Compound; Symmetry; System; Method; Calculated Eg [eV]; experiment
rock-salt HgSe; Fm3̄m; starting from the I4/mmm structure; HSE06; 0.00; HgSe (F-43m): band gap = 0.0 eV (zero-gap material)
Au2AgZn; P4/mmm; -; r2SCAN+D3(BJ); 0.00; -
beta-MnO2; P42/mnm; -; HSE06; 1.77; band gap = 0.25 eV (pyrolusite)
Lu₂S₃; R3̄m; -; rev-vdW-DF2; 1.99; Lu2S3 (R-3c): band gap = 3.44 eV (295 K, optical absorption edge)
Pt₂Sn₃; P2₁/m; biaxially strained by -1.5% in the (010) plane; r2SCAN; 0.00; -
Ba2MgMoO6; Fm-3m; -; sX-LDA; 3.33; band gap = 2.7 eV (powder, diffuse reflectance)
Co₁₀NiPtAl₄; Imm2; -4.5% axial strain along [100] at fixed cross-section; SOGGA; 0.00; -
ordered Mg₀.₅Cd₀.₅S; Cm; -; PBEsol; 2.01; -